DFT results

Formula	Symmetry	Case	experimental value	Functional	Calculated smallest valence-to-conduction band gap at the same k-point [eV]
InGaSeTe	R3m	-1.5% biaxial strain in the (0001) plane	-	HSE06@PBE	1.121
NaOH	Pbcm	+1.5% biaxial strain in the (010) plane, other dimensions held	-	HSE06@PBE	5.075
InAlO3 (indium aluminum oxide)	P63/mmc	-	-	GW (G₀W₀@PBE)	4.432
T-YTaO4	I41/a	-	YTaO4 (C2/c): optical gap = 5.0 eV (single crystal, absorption edge from Tauc plots of polarized transmittance)	GW (G₀W₀@PBE)	6.382
Li2Zn3Te4 (lithium zinc telluride)	P-43m	+1.6% biaxial strain in the (111) plane	-	PBE0@PBE	2.789
Sn3MgO4	Amm2	-	-	PBE+D3(BJ)	2.025
Ge3Si3N8	R3	-3.6% biaxial strain in the (0001) plane, other dimensions held	-	HSE06@PBE	5.199
Li4NH	I41/a	-	-	PBE	2.351